First-principles data

According to r²SCAN, cubic PbMoO3 has a density of states within about 0.2 eV of the Fermi level of 0.405 states/eV per atom.
At the GGA-PBEsol level, BaNiHfO4 (I4mm) (remark: doubtful) shows a density of states within about 0.2 eV of the Fermi level of 0.224 states/eV per atom.
At the PBE+D3(BJ) level, HfPtSe4 (P2/m) (+1.5% uniaxial strain along [001]) shows a lattice constant a of 5.847 Å, a lattice constant b of 3.734 Å, a lattice constant c of 6.202 Å, a density of 8.458 g/cm³, a mean distance to the nearest neighbour of 2.577 Å and a shortest distance from Pt to its first shell of neighbours of 2.544 Å.
According to HSE03, rhombohedral germanium(II) telluride (ε_biax = +2% in the (0001) plane) has a calculated band gap of 0.55 eV. In experiments on unstrained GeTe (R3m), the optical gap is 0.8 eV (crystalline, approximate absorption edge, probably Burstein-shifted above the true gap).
At the PET-OMat-S (machine-learned potential) level, cubic TaWCo4 (F-43m) shows a bulk modulus of 232 GPa.
According to GGA-PBEsol, orthorhombic Ni5Co3Al8 (Pmmm) (lattice parameters set to Ru5Co3Al8 values) has a net magnetic moment of 0.09 μB per atom.
According to MACE-MPA-0 (machine-learned potential), Ta3C2 (P63/mmc) (remark: without LO-TO splitting) has a highest zone-center phonon frequency of 606 cm⁻¹.
At the vdW-DF-C09 level, hexagonal SrInSn (P63/mmc) shows an elastic constant C44 of 30.68 GPa, a Poisson's ratio (Hill average) of 0.256, a longitudinal speed of sound in a polycrystal of 3.378 km/s, a transverse speed of sound in a polycrystal of 1.934 km/s and an elastic Debye temperature of 204.5 K.
At the PET-OMAD-S (machine-learned potential) level, trigonal ScInAlN3 (P3m1) shows an elastic constant C44 of 103.6 GPa, a Poisson's ratio (Hill average) of 0.260, a longitudinal speed of sound in a polycrystal of 7.891 km/s, a transverse speed of sound in a polycrystal of 4.495 km/s and an elastic Debye temperature of 676.0 K.
At the GGA-PBEsol level, monoclinic InGaO3 (Cm) (uniaxial [010] strain of +1.5%) (remark: doubtful) shows a hole mass (harmonic mean over directions) of 3.464 m_e.
According to HSE06@PBE, hexagonal LaCl3 (P63/m) (+2.4% biaxial strain in the (0001) plane) has a calculated smallest direct gap of 6.385 eV. Experiment gives unstrained LaCl3 (P63/m) an optical gap of 6.53 eV (10 K, luminescence excitation spectrum).
At the Stillinger-Weber (force field) level, a nanosheet of WMoS4 (uniaxial strain εyy = +1.5%, y in-plane and ⊥ shortest lattice vector) (remark: without LO-TO splitting) shows a highest zone-center phonon frequency of 498 cm⁻¹.